IrNi3Si2 [P-3m1]
functional: GGA-PBE
ρ: 10.07 g/cm3
average nearest-neighbor distance: 2.381 Å
unit-cell parameter a: 3.947 Å
c: 5.191 Å
Ir-site bond length averaged over the 14 nearest neighbours: 2.647 Å

beta-manganese dioxide
functional: GGA-PBE
remark: not the ground state
ρ: 5.047 g/cm3
average nearest-neighbor distance: 1.891 Å
unit-cell parameter a: 4.456 Å
c: 2.880 Å
shortest Mn nearest-neighbor distance: 1.891 Å
lab value: density = 4.9 g/cm³ (polianite), a = 4.44 Å (polianite)

Co2SSe [P4mm]
functional: rev-vdW-DF2
ρ: 5.811 g/cm3
average nearest-neighbor distance: 2.203 Å
unit-cell parameter a: 3.603 Å
c: 5.039 Å
Co-site bond length averaged over the 8 nearest neighbours: 2.394 Å

AuBiSe2 [R-3m]
functional: r²SCAN
ρ: 9.648 g/cm3
average nearest-neighbor distance: 2.862 Å
unit-cell parameter a: 4.171 Å
c: 19.32 Å
Au-site bond length averaged over the 6 nearest neighbours: 2.824 Å

ordered Mo2Se0.5S0.5 [P-3m1]
functional: rev-vdW-DF2
ρ: 8.471 g/cm3
average nearest-neighbor distance: 2.533 Å
unit-cell parameter a: 3.080 Å
c: 23.61 Å
Mo-site bond length averaged over the 6 nearest neighbours: 2.641 Å

NaYO2 [R-3m]
functional: GGA-PBE
ρ: 4.222 g/cm3
average nearest-neighbor distance: 2.362 Å
unit-cell parameter a: 3.422 Å
c: 16.74 Å
Na-site bond length averaged over the 6 nearest neighbours: 2.553 Å
lab value: a = 3.405, c = 16.601 Å (powder XRD)

CoPdRuSi6 [Imm2]
functional: GGA-PBE
ρ: 5.540 g/cm3
average nearest-neighbor distance: 2.346 Å
unit-cell parameter a: 3.843 Å
b: 6.233 Å
c: 10.89 Å
Pd-site bond length averaged over the 8 nearest neighbours: 2.556 Å

T2 phase B2SiW5
functional: GGA-PBEsol
ρ: 16.06 g/cm3
average nearest-neighbor distance: 2.330 Å
unit-cell parameter a: 6.044 Å
c: 10.97 Å
mean first-shell distance at the W site: 2.564 Å

IrPt7Ge2Si6 [Pm]
functional: GGA-PBE
ρ: 12.45 g/cm3
average nearest-neighbor distance: 2.439 Å
unit-cell parameter a: 5.647 Å
b: 3.644 Å
c: 12.13 Å
conventional-cell β: 90.36 degrees

Fe3NiP [Pm-3m]
functional: GGA-PBEsol
ρ: 6.323 g/cm3
average nearest-neighbor distance: 2.205 Å
unit-cell parameter a: 4.073 Å
P-site bond length averaged over the 6 nearest neighbours: 2.036 Å

Cr3InN [Pm-3m]
functional: GGA-PBEsol
ρ: 8.150 g/cm3
average nearest-neighbor distance: 2.096 Å
unit-cell parameter a: 3.872 Å
In-site bond length averaged over the 12 nearest neighbours: 2.738 Å

R8 Si [R-3]
functional: GGA-PBE
ρ: 2.561 g/cm3
average nearest-neighbor distance: 2.367 Å
unit-cell parameter a: 9.441 Å
c: 5.662 Å
shortest Si nearest-neighbor distance: 2.363 Å
lab value: Si (α): density = 2.33 g/cm³ (298 K)

hafnium monocarbide [P63mc]
functional: GGA-PBEsol
ρ: 11.14 g/cm3
average nearest-neighbor distance: 2.174 Å
unit-cell parameter a: 3.769 Å
c: 9.233 Å
Hf-site bond length averaged over the 4 nearest neighbours: 2.201 Å
lab value: HfC (NaCl type, Fm-3m): density = 12.67 g/cm³ (X-ray density)

cubic boron arsenide
functional: rev-vdW-DF2
ρ: 5.130 g/cm3
average nearest-neighbor distance: 2.081 Å
unit-cell parameter a: 4.806 Å
As-site bond length averaged over the 3 nearest neighbours: 2.081 Å
lab value: density = 5.22 g/cm³ (zincblende, 300 K), a = 4.777 Å (cubic, 298 K)

Sr4Sn3 [I-43d]
functional: GGA-PBE
ρ: 4.483 g/cm3
average nearest-neighbor distance: 3.417 Å
unit-cell parameter a: 10.15 Å
Sn-site bond length averaged over the 8 nearest neighbours: 3.517 Å

Bi2CoFeO6 [R3]
functional: GGA-PBEsol
ρ: 9.161 g/cm3
average nearest-neighbor distance: 2.006 Å
unit-cell parameter a: 5.447 Å
c: 13.31 Å
Co-site bond length averaged over the 6 nearest neighbours: 1.914 Å

O3PbRb2 [Cmc21]
functional: GGA-PBE
ρ: 5.518 g/cm3
average nearest-neighbor distance: 2.374 Å
unit-cell parameter a: 11.17 Å
b: 7.470 Å
c: 6.149 Å
Rb-site bond length averaged over the 6 nearest neighbours: 3.014 Å
lab value: a = 10.838, b = 7.494, c = 6.011 Å (diffraction, on the paper's own axes); O3PbRb2 (Pnma): density = 5.69 g/cm³ (directly measured, not X-ray density)

MgS3Zn2 [Pmn21]
functional: GGA-PBEsol
ρ: 3.429 g/cm3
average nearest-neighbor distance: 2.339 Å
unit-cell parameter a: 3.848 Å
b: 11.63 Å
c: 5.436 Å
Zn-site bond length averaged over the 4 nearest neighbours: 2.331 Å

B3InO6 [C2]
functional: GGA-PBE
ρ: 3.245 g/cm3
average nearest-neighbor distance: 1.453 Å
unit-cell parameter a: 6.208 Å
b: 6.095 Å
c: 6.583 Å
conventional-cell β: 91.84 degrees

Co2GeNi2Sn [P3m1]
functional: GGA-PBEsol
ρ: 9.621 g/cm3
average nearest-neighbor distance: 2.409 Å
unit-cell parameter a: 4.062 Å
c: 5.153 Å
Sn-site bond length averaged over the 11 nearest neighbours: 2.601 Å

Al2Sc2Sn [P4/mbm]
functional: GGA-PBE
ρ: 4.173 g/cm3
average nearest-neighbor distance: 2.735 Å
unit-cell parameter a: 7.059 Å
c: 4.194 Å
Al-site bond length averaged over the 9 nearest neighbours: 2.871 Å

ZrNbN2 [P-6m2]
functional: GGA-PBEsol
ρ: 6.771 g/cm3
average nearest-neighbor distance: 2.127 Å
unit-cell parameter a: 3.683 Å
c: 4.428 Å
Nb-site bond length averaged over the 5 nearest neighbours: 2.162 Å

C2HfSi [P63mc]
functional: DFT-LDA
ρ: 7.530 g/cm3
average nearest-neighbor distance: 1.931 Å
unit-cell parameter a: 3.321 Å
c: 10.65 Å
Hf-site bond length averaged over the 4 nearest neighbours: 2.100 Å

As2LaRu2 [I4/mmm]
functional: GGA-PBEsol
ρ: 8.918 g/cm3
average nearest-neighbor distance: 2.591 Å
unit-cell parameter a: 4.175 Å
c: 10.49 Å
La-site bond length averaged over the 16 nearest neighbours: 3.308 Å
lab value: a = 4.183, c = 10.59 Å (polycrystal)

CaMnAsBi [I4/mmm]
functional: GGA-PBE
ρ: 6.420 g/cm3
average nearest-neighbor distance: 2.871 Å
unit-cell parameter a: 4.333 Å
c: 20.88 Å
Ca-site bond length averaged over the 12 nearest neighbours: 3.360 Å

IrO8Ta2Ti [Imm2]
functional: GGA-PBE
ρ: 8.743 g/cm3
average nearest-neighbor distance: 2.002 Å
unit-cell parameter a: 6.811 Å
b: 6.845 Å
c: 5.947 Å
Ir-site bond length averaged over the 6 nearest neighbours: 2.072 Å

C15 CaPd2 [Fd-3m]
functional: GGA-PBEsol
ρ: 7.633 g/cm3
average nearest-neighbor distance: 2.844 Å
unit-cell parameter a: 7.607 Å
Pd-site bond length averaged over the 6 nearest neighbours: 2.690 Å
lab value: a = 7.652 Å (powder X-ray diffraction)

Mg6SeTe5 [P3m1]
functional: GGA-PBEsol
ρ: 3.726 g/cm3
average nearest-neighbor distance: 2.728 Å
unit-cell parameter a: 4.489 Å
Mg-site bond length averaged over the 4 nearest neighbours: 2.752 Å

MnTiO4 [Cmmm]
functional: DFT-LDA
remark: not the ground state
ρ: 4.859 g/cm3
average nearest-neighbor distance: 1.878 Å
unit-cell parameter a: 6.275 Å
b: 6.327 Å
c: 2.872 Å
Ti-site bond length averaged over the 6 nearest neighbours: 1.931 Å

Li2MoO6Ti [P4/mmm]
functional: GGA-PBE
ρ: 3.671 g/cm3
average nearest-neighbor distance: 1.990 Å
unit-cell parameter a: 3.852 Å
c: 7.736 Å
Li-site bond length averaged over the 12 nearest neighbours: 2.675 Å

HfNb2O9Sr3 [P4/mmm]
functional: r²SCAN
ρ: 6.373 g/cm3
average nearest-neighbor distance: 2.192 Å
unit-cell parameter a: 4.056 Å
c: 12.21 Å
Nb-site bond length averaged over the 6 nearest neighbours: 2.026 Å

bcc Fe [Im-3m], -2% biaxial strain in the (001) plane
functional: GGA-PBE
ρ: 8.322 g/cm3
average nearest-neighbor distance: 2.438 Å
smallest first-neighbour distance of iron: 2.438 Å
d_max from Fe to its first coordination shell: 2.438 Å
(001) out-of-plane strain: 2.285 %
lab value: unstrained Fe (Im-3m): density = 7.86 g/cm³ (pure)